r2SCAN gives a V_Ca× center (next to 2 Ag, 6 Ca and 6 Pd) in intermetallic Ca6Pd5Ag (No. 65) (cell size N_atoms = 36) a mean density of states in a window of roughly ±0.4 eV centred on EF of 0.351 states/eV per atom.
SCAN0 predicts that a P_Ni center in wolframite-type NiMoO4 (1 out of 4) (remark: not the ground state; doubtful) has a calculated largest energy gap near the Fermi level of 2.438 eV, a calculated HOMO-LUMO energy gap ΔEHL of 2.438 eV, a total spin magnetic moment of the cell of 5 Bohr magnetons and a largest local spin magnetic moment μ_spin of 1.756 Bohr magnetons. In experiments on undoped NiMoO4 (P2/c), the band gap is 1.7 eV (polycrystal, 295 K, optical reflectance edge).